[r2SCAN+D3(BJ)] Mo2S2SeTe in Cm, No. 8: volume per atom = 20.6 Å^3/atom
[PET-OMat-S (machine-learned potential)] ScTiCu4Ga2 in P4/mmm, No. 123: volume per atom = 14.9 Å^3/atom
[vdW-DF-cx] Tl2LiAgI2Cl2 in Pmm2, No. 25: volume per atom = 30.5 Å^3/atom
[PBEsol] Sc3FeIn3Ge2 in P-62m: volume per atom = 18.9 Å^3/atom
[r2SCAN] TiNb2B2 in P4/mbm, No. 127: volume per atom = 12.3 Å^3/atom
[r2SCAN] magnesium azide in Fddd, No. 70 (remark: doubtful: the result may have an error that comes from the set-up or the analysis): volume per atom = 16.4 Å^3/atom
[PBEsol] zircon-type dysprosium vanadate: volume per atom = 13.2 Å^3/atom [experimental value: volume = 13.34 Å³/atom (diffraction)]
[PBEsol] Au5Ag2In3 in C2/c, No. 15: volume per atom = 18.9 Å^3/atom
[HSE06] Y2BiSbO8 in Cmmm, No. 65: volume per atom = 13.7 Å^3/atom
[PET-OMat-S (machine-learned potential)] Mn9SiGe2 in P-3m1, No. 164: volume per atom = 12.1 Å^3/atom
[PBEsol] CrNi3Mo4B4 in Aem2, No. 39: volume per atom = 10.4 Å^3/atom
[HSE06] platinum(II) sulfide in P4_2/m, No. 84: volume per atom = 17.0 Å^3/atom [experimental value: PtS (P42/mmc): volume = 18.36 Å³/atom (diffraction)]
[r2SCAN+rVV10] VNi3 in Pmmn, No. 59: volume per atom = 10.8 Å^3/atom [experimental value: VNi3 (I4/mmm): volume = 11.31 Å³/atom (diffraction)]
[MACE-MPA-0 (machine-learned potential)] La9Co2NiBi3 in P-3m1, No. 164: volume per atom = 30.1 Å^3/atom
[PBEsol] Cd4TeSe2S in Cm: volume per atom = 28.7 Å^3/atom
[r2SCAN] ZrTi2Nb2N5 in I4mm, No. 107: volume per atom = 10.6 Å^3/atom
[PBEsol] CsHgBiF6 in P312: volume per atom = 23.0 Å^3/atom
[PBEsol] Mg7Pd2Ag in P3m1: volume per atom = 20.0 Å^3/atom
[BEEF-vdW] AuAl in Pnma, No. 62 (remark: doubtful: it relaxed to a cell whose proportions differ from the given one's by over 8%): volume per atom = 17.9 Å^3/atom
[PBEsol] Hf4Fe2PdPtSb4 in I-4, No. 82: volume per atom = 19.4 Å^3/atom
[MACE-MPA-0 (machine-learned potential)] LaY4Ag in P4/mmm, No. 123: volume per atom = 30.7 Å^3/atom
[PET-OMat-S (machine-learned potential)] dizirconium silicide in I4/mcm, No. 140: volume per atom = 19.5 Å^3/atom [experimental value: volume = 19.29 Å³/atom (diffraction)]
[EAM (force field)] Ta8Au in C2/m: volume per atom = 18.2 Å^3/atom
[PBEsol] Lu4ZrTi3O14 in R-3m, No. 166: volume per atom = 11.6 Å^3/atom
[r2SCAN+D3(BJ)-ATM] ordered TiTa0.5Nb1.5 in P-1, No. 2: volume per atom = 17.5 Å^3/atom
[PBEsol] Ta4Nb4HfTiC10 in P2/m, No. 10: volume per atom = 11.0 Å^3/atom
[HSE06] Ag2Au6InSb in C2, No. 5: volume per atom = 18.7 Å^3/atom
[MEAM (force field)] Cr5Fe3 in Cmmm, No. 65: volume per atom = 11.9 Å^3/atom
[rVV10] aluminum monotelluride in C2/m, No. 12 (remark: doubtful: it relaxed to a cell whose proportions differ from the given one's by over 8%): volume per atom = 32.2 Å^3/atom
[BEEF-vdW] Fe3Pt5CoNi in Pm, No. 6: volume per atom = 14.0 Å^3/atom
[PET-OMat-S (machine-learned potential)] Ru2Ni in Cmcm, No. 63: volume per atom = 12.8 Å^3/atom
[MEAM (force field)] PtCu3 in R-3m, No. 166: volume per atom = 12.9 Å^3/atom